[r²SCAN] NbTaMo (I4mm): formation energy = -0.13 eV per atom
[r²SCAN] B2 RhAl (Pm-3m): formation energy = -1.17 eV per atom; vs observed: formation enthalpy = -212.7 kJ/mol (powder, direct synthesis calorimetry)
[PBEsol] ZrMoC2 (P-6m2): formation energy = -0.47 eV per atom
[PBE] La6AlInN2 (Fm-3m): formation energy = -0.82 eV per atom
[PBEsol] YTaS4 (P2/c): formation energy = -1.40 eV per atom
[PBE] Ti2CuAl (I4/mmm) (remark: doubtful: it includes the strain energy of another functional's geometry): formation energy = -0.24 eV per atom
[rev-vdW-DF2] SrCAs2 (R-3m): formation energy = 0.22 eV per atom
[PET-OMat-S (machine-learned potential)] Pb2SSe (P3m1): formation energy = -0.48 eV per atom
[PBEsol] Mg2PI (R-3m): formation energy = -0.84 eV per atom
[r²SCAN] Ti2RuAl5 (P4/mmm): formation energy = -0.39 eV per atom
[PBE+rVV10L] Ta2W3 (R-3m): formation energy = -0.11 eV per atom
[PBE] NbRuAl2 (I-4m2) (remark: doubtful: it includes the strain energy of another functional's geometry): formation energy = -0.35 eV per atom
[PBE] MgZn2S2Te (P3m1): formation energy = -0.85 eV per atom
[PET-OMAD-S (machine-learned potential)] HfAu2Zn (Fm-3m): formation energy = -0.47 eV per atom
[PET-OMat-S (machine-learned potential)] BeCu2S2 (I4/mmm): formation energy = 0.26 eV per atom
[r²SCAN] LiCu2Si (Fm-3m) (remark: doubtful: it includes the strain energy of another functional's geometry): formation energy = -0.21 eV per atom
[PBE+D3(BJ)] rock-salt BaO (Fm-3m): formation energy = -2.61 eV per atom; vs observed: formation enthalpy = -553.5 kJ/mol
[PBE] HfZrCAs (P4/mmm): formation energy = -0.56 eV per atom
[r²SCAN] TaVW2 (P4/mmm): formation energy = -0.03 eV per atom
[PET-OMat-S (machine-learned potential)] HfNbC2 (P4/mmm): formation energy = -0.78 eV per atom
[PBEsol] TaNb3C4 (Pm-3m): formation energy = -0.65 eV per atom
[SevenNet-0 (machine-learned potential)] NaAsCO (R3m) (remark: doubtful: it relaxed to a cell whose proportions differ from the given one's by over 8%): formation energy = -0.35 eV per atom
[PBEsol] TiCuAl (I4mm): formation energy = -0.30 eV per atom
[r²SCAN] AuIn2 (Fm-3m): formation energy = -0.31 eV per atom; vs observed: formation enthalpy = -18 kcal/mol (298.15 K)
[PBEsol] NaTlO2 (R-3m): formation energy = -1.14 eV per atom
[PBEsol] VNbC (I-4m2): formation energy = -0.36 eV per atom
[PET-OMAD-S (machine-learned potential)] Ba3Li (Fm-3m): formation energy = 0.10 eV per atom
[r²SCAN] Al2AsP (R-3m) (remark: doubtful: it includes the strain energy of another functional's geometry): formation energy = -0.32 eV per atom
[PBEsol] MoVC2 (R3m): formation energy = 0.29 eV per atom
[WC] Sr2ZnAs2 (I4/mmm) (remark: doubtful: it includes the strain energy of another functional's geometry): formation energy = -0.83 eV per atom
[PET-OMAD-S (machine-learned potential)] IrRh3 (Pm-3m): formation energy = -0.01 eV per atom
[PET-OMAD-S (machine-learned potential)] KAg3Cl4 (Pm-3m): formation energy = -0.74 eV per atom